Calculated properties

DFT-HSE06 run on SnMg3SeTe3 [Pmm2] finished: computed minimum vertical band gap = 1.857 eV
DFT-r2SCAN run on rhombohedral InZn3LuO6 [R3m, no. 160] finished: computed minimum vertical band gap = 1.568 eV
DFT-HSE06 run on rhombohedral IGZO (InGaZnO4) [R3m, no. 160], pressurized to 8 GPa finished: computed minimum vertical band gap = 3.163 eV [experimental value: InGaZnO4 (R-3m) at ambient pressure: band gap 3.5 eV (single crystal)]
rSCAN run on tetragonal ordered InP0.5As0.5 [I-42d, no. 122] finished: computed minimum vertical band gap = 0.511 eV
r2SCAN+D3(BJ)-ATM run on tetragonal V2BiYO8 [I-4m2, no. 119] finished: computed minimum vertical band gap = 3.386 eV [experimental value: Bi0.5Y0.5VO4 (alloy, I41/amd): band gap 2.7 eV (diffuse reflectance onset)]
DFT (LDA) run on tetragonal Zn2PBr [P-4m2, no. 115] finished: computed minimum vertical band gap = 1.588 eV
MS0 run on monoclinic InGaAl4P2Bi4 [Cm, no. 8] (remark: doubtful: the cell isn't fully relaxed) finished: computed minimum vertical band gap = 0.065 eV
GFN1-xTB (tight binding) run on monoclinic ordered Si0.5Ge0.5 [P2_1, no. 4] finished: computed minimum vertical band gap = 0.759 eV